Task: estimate the SevenNet-0 (machine-learned potential) result for LiRuN [P63mc] (+2.4% biaxial strain parallel to (0001)) (remark: without LO-TO splitting).
Answer: ω_max(Γ) 405 cm⁻¹

Task: estimate the MACE-MPA-0 (machine-learned potential) result for RuIrGeSi [P4mm] (remark: without LO-TO splitting).
Answer: ω_max(Γ) 351 cm⁻¹

Task: estimate the EAM (force field) result for PtCu3 [Pm-3m] (remark: without LO-TO splitting).
Answer: ω_max(Γ) 272 cm⁻¹

Q: What does Stillinger-Weber (force field) give for CdHgZnS3 [P3m1] (ε_biax = -3.6% in the (0001) plane, all other strains zero) (remark: without LO-TO splitting)?
A: The ω_max(Γ) is 478 cm⁻¹.

Task: estimate the rev-vdW-DF2 result for CdI2-type SnSe2 (remark: without LO-TO splitting).
Answer: ω_max(Γ) 226 cm⁻¹

Task: estimate the PBE+D3(BJ) result for alpha-TiNBr (+1.5% biaxial strain parallel to (001)) (remark: without LO-TO splitting).
Answer: ω_max(Γ) 607 cm⁻¹

Task: estimate the DFT (PBEsol) result for rock salt CaTe [Fm-3m] (+2% axial strain in the [001] direction) (remark: without LO-TO splitting).
Answer: ω_max(Γ) 166 cm⁻¹

Q: What does SevenNet-0 (machine-learned potential) give for Sc6GaN7 [C2/m] (remark: without LO-TO splitting)?
A: The ω_max(Γ) is 656 cm⁻¹.

Q: What does MACE-MPA-0 (machine-learned potential) give for NaBiZr2O6 [P4mm] (remark: without LO-TO splitting)?
A: The ω_max(Γ) is 722 cm⁻¹.

Q: What does PET-OMat-S (machine-learned potential) give for Ge2Si [C2/m] (remark: without LO-TO splitting)?
A: The ω_max(Γ) is 450 cm⁻¹.

Q: What does DFT (PBEsol) give for rock-salt MnTe [Fm-3m] (remark: not the ground state; without LO-TO splitting)?
A: The ω_max(Γ) is 160 cm⁻¹.
Experiment gives MnTe (F-43m) a highest zone-centre phonon of 190 cm⁻¹ (film, 17 K, Raman scattering).

Task: estimate the DFT (PBEsol) result for L12 PdAu3 [Pm-3m] (-3% uniaxial strain along [001]) (remark: without LO-TO splitting).
Answer: ω_max(Γ) 179 cm⁻¹

Task: estimate the MACE-MPA-0 (machine-learned potential) result for half-Heusler MnPtSn (pressure: 3 GPa) (remark: without LO-TO splitting).
Answer: ω_max(Γ) 163 cm⁻¹

Task: estimate the PBE+D3(BJ) result for MoSeS [P-6m2] (remark: without LO-TO splitting).
Answer: ω_max(Γ) 458 cm⁻¹
Measurements on MoSeS (Janus 2H-type monolayer, P3m1) find a highest zone-centre phonon of 441 cm⁻¹ (monolayer, 298 K, Raman).

Task: estimate the DFT-LDA result for θ-CuGa2 [P4/mmm] (remark: without LO-TO splitting).
Answer: ω_max(Γ) 255 cm⁻¹

Q: What does DFT (PBEsol) give for Sr2N [R-3m] (+1.6% axial strain in the [0001] direction) (remark: without LO-TO splitting)?
A: The ω_max(Γ) is 358 cm⁻¹.

Task: estimate the DFT (PBEsol) result for PtGe [F-43m] (remark: without LO-TO splitting).
Answer: ω_max(Γ) 235 cm⁻¹

Task: estimate the DFT-LDA result for MoCu [P4/mmm] (remark: without LO-TO splitting).
Answer: ω_max(Γ) 263 cm⁻¹

Task: estimate the DFT (PBEsol) result for fluorite-type NiSi2 (-2.4% axial strain in the [001] direction) (remark: without LO-TO splitting).
Answer: ω_max(Γ) 359 cm⁻¹

Task: estimate the PET-OMat-S+D3(BJ) (machine-learned potential) result for cubic BaTiO3 [Pm-3m] (remark: without LO-TO splitting).
Answer: ω_max(Γ) 464 cm⁻¹
Experimentally, BaTiO3 (tetragonal perovskite, P4mm) has a highest zone-centre phonon of 520 cm⁻¹ (powder, 300 K, Raman spectroscopy).

Q: What does MACE-MPA-0 (machine-learned potential) give for In2GeSiO7 [Cm] (remark: without LO-TO splitting)?
A: The ω_max(Γ) is 1008 cm⁻¹.

Q: What does PET-MAD-S 1.6+D3(BJ) (machine-learned potential) give for ZnO [F-43m] (+1.6% axial strain in the [111] direction) (remark: without LO-TO splitting)?
A: The ω_max(Γ) is 396 cm⁻¹.
When unstrained ZnO (P63mc) is measured, the highest zone-centre phonon is 551.7 cm⁻¹ (single crystal, 10 K, inelastic neutron scattering).

Task: estimate the PET-OMat-S (machine-learned potential) result for CoPd3Fe2 [Amm2] (remark: without LO-TO splitting).
Answer: ω_max(Γ) 237 cm⁻¹

Task: estimate the MACE-MPA-0 (machine-learned potential) result for TiLuSc2O6 [R32] (remark: without LO-TO splitting).
Answer: ω_max(Γ) 652 cm⁻¹